[HSE06 hybrid DFT] tetragonal Cu2NbPt (space group P4/mmm, tetragonal), with the lattice vectors of NbRu2Pt: DOS near EF (about ±0.2 eV) = 0.861 states/eV per atom, ⟨vF⟩ = 3.804 10⁵ m/s
[HSE06+D3] SnCl3Br (space group Pmn21), at 3 GPa (remark: without LO-TO splitting): ω_max(Γ) = 398 cm-1
[HSE06 hybrid DFT] orthorhombic BiCsLi2 (space group Pmmn, orthorhombic): bulk modulus B0 = 15 GPa
[r2SCAN meta-GGA] trigonal Al2B (space group P-3m1, trigonal): atomic volume = 12.6 Å³/atom
[PBEsol+U] orthorhombic Cd3Mg2S4Se (space group Imm2, orthorhombic), with the lattice vectors of Mg2Zn3S4Se: calculated direct band gap = 1.954 eV
[GGA-PBEsol] tetragonal AuCs3I2 (space group I4/mmm, tetragonal): lowest zone-center optical phonon frequency (negative if imaginary) = 15.98 cm-1
[optB86b-vdW] tetragonal CaCuGa6 (space group P4/mmm, tetragonal) (remark: doubtful: it includes the strain energy of another functional's geometry): formation energy per atom = -0.28 eV atom⁻¹
[rigid-ion Morse (force field)] rhombohedral OZn (space group R3m, rhombohedral): atomic volume = 11.6 Å³/atom; vs experiment: OZn (P63mc): volume = 11.90 Å³/atom (293 K, diffraction)
[GGA-PBEsol] tetragonal B2NPt2Sr (space group I4/mmm, tetragonal), under 5 GPa: DOS near EF (about ±0.2 eV) = 0.258 states/eV per atom
[HSE06 hybrid DFT] tetragonal Al5RuTi (space group P4/mmm, tetragonal): atomic volume = 15.9 Å³/atom
[GGA-PBEsol] SrAl2C2 (space group P-3m1): total (electronic + ionic) dielectric constant = 22.5
[HSE06 hybrid DFT] cubic double perovskite MnO6Sr2W: atomic volume = 13.0 Å³/atom; vs experiment: MnO6Sr2W (P21/c): volume = 12.92 Å³/atom (diffraction)